Simulation summary

Q: What does GGA-PBEsol give for the titanium palladium germanide TiPdGe (space group P-62m) (under uniaxial strain of -3% in the [11-20] direction, other dimensions fixed)?
A: The mean nearest-neighbour distance is 2.506 Å, the minimum first-shell distance around Pd is 2.422 Å and the maximum distance from Pd to its first-shell neighbors is 2.489 Å.

Q: What does GGA-PBEsol give for RhNi2Fe3 (space group P3m1)?
A: The cell volume per atom is 12 A^3/atom.

Q: What does GGA-PBEsol give for SrGa2 (space group P6/mmm)?
A: The cell volume per atom is 25 A^3/atom.

Task: estimate the MACE-MPA-0 (machine-learned potential) result for the Fe-Co-Ni compound Fe2Co3Ni (space group P3m1) ((11-20) plane strained biaxially by +3%, remaining dimensions unchanged).
Answer: ΔE vs. the undeformed cell 23.22 meV/atom and average in-plane normal stress (+ tensile, − compressive) 10.40 GPa

Task: estimate the MACE-MPA-0 (machine-learned potential) result for the chromium molybdenum nitride CrMoN2 (space group Cm).
Answer: E_f -0.4 eV/atom

Q: What does PET-OMat-S (machine-learned potential) give for A-type Nd2O3 (under biaxial strain of +1% in the (0001) plane)?
A: The cell volume per atom is 16 A^3/atom.
Experiment gives unstrained Nd2O3 (P321) a volume of 15.35 Å³/atom (diffraction).

Task: estimate the PET-OMat-S (machine-learned potential) result for LuTbFe4 (space group F-43m).
Answer: min. optical phonon freq. at Γ (imag. as negative) 128.8 cm⁻¹

Q: What does PET-MAD-S 1.6 (machine-learned potential) give for the magnesium lanthanum bismuth oxide MgLa2BiO6 (space group R-3) (8 GPa)?
A: The cell volume per atom is 13 A^3/atom.

Q: What does PET-OMat-S (machine-learned potential) give for the rubidium lead copper bromide Rb2PbCuBr6 (space group Fm-3m)?
A: The bulk elastic modulus is 25 GPa.

Q: What does GGA-PBEsol give for the vanadium manganese oxide VMn3O8 (space group Pmmm) (remark: doubtful: it includes the strain energy of another functional's geometry)?
A: The E_f is -1.9 eV/atom.

Task: estimate the GGA-PBEsol result for the indium manganese tin telluride In2MnSnTe4 (space group I-42m) (under biaxial strain of +0.8% in the (001) plane).
Answer: unit-cell parameter a 8.340 Å, c lattice constant 6.763 Å, volumetric mass density 6.450 g/cm3, mean nearest-neighbour distance 2.889 Å, minimum first-shell distance around Mn 2.707 Å and maximum distance from Mn to its first-shell neighbors 2.707 Å

Q: What does SCAN give for cubic perovskite YAlO3 (7.5 GPa)?
A: The computed band gap is 3.4 eV.

Q: What does rSCAN give for the strontium aluminum zirconium oxide SrAl2ZrO6 (space group R32) (remark: doubtful: it includes the strain energy of another functional's geometry)?
A: The E_f is -3.4 eV/atom.

Task: estimate the SCAN result for the sodium manganese telluride Na6MnTe4 (space group P6_3mc) (AFM stacking of FM (0001) layers).
Answer: computed band gap 2.2 eV

Task: estimate the GGA-PBEsol result for the lithium lead oxide Li8PbO6 (space group R-3) (under biaxial strain of -1% in the (11-20) plane).
Answer: c lattice constant 15.49 Å, volumetric mass density 4.359 g/cm3, mean nearest-neighbour distance 1.922 Å, minimum first-shell distance around O 1.861 Å, maximum distance from O to its first-shell neighbors 2.207 Å and perpendicular strain ε_⊥ along the (11-20) normal 0.769 %
Measurements on unstrained Li8PbO6 (R-3) find a = 5.543, c = 15.63 Å (diffraction).

Q: What does PET-OMat-S (machine-learned potential) give for the Ni-Cu-Al compound Ni2Cu3Al3 (space group P-6m2)?
A: The cell volume per atom is 13 A^3/atom.

Q: What does LDA give for the lithium bismuth oxide LiBiO2 (space group R-3m)?
A: The electron effective mass m* is 0.37 m_0.

Q: What does MACE-MPA-0 (machine-learned potential) give for RuNi2Cu (space group Cmmm)?
A: The cell volume per atom is 12 A^3/atom.

Task: estimate the GGA-PBE result for a sheet of CdMgBr4.
Answer: harmonic mean of the directional hole effective masses 0.932 m_0

Task: estimate the r2SCAN+rVV10 result for NaLaW2O8 (space group I-4) (+3% uniaxial strain along [001], other dimensions held).
Answer: harmonic mean of the directional hole effective masses 2.627 m_0

Q: What does GGA-PBE give for the strontium lead chloride SrPbCl4 (space group R-3m) (under uniaxial strain of +4.5% in the [11-20] direction, other dimensions fixed)?
A: The mean nearest-neighbour distance is 3.059 Å, the minimum first-shell distance around Cl is 3.057 Å and the maximum distance from Cl to its first-shell neighbors is 3.138 Å.

Q: What does LDA give for WAsI (space group P-6m2)?
A: The electronic density of states near the Fermi level (within about 0.2 eV) is 0.733 states/eV per atom.

Q: What does revPBE give for a sheet of ScBiSe2Te (remark: doubtful)?
A: The E_vac − E_CBM is 4.1 eV.

Task: estimate the PBE+D3(BJ) result for the tin magnesium sulfide SnMgS2 (space group I4mm) (remark: without LO-TO splitting).
Answer: maximum zone-center phonon frequency (no LO-TO splitting) 337 cm⁻¹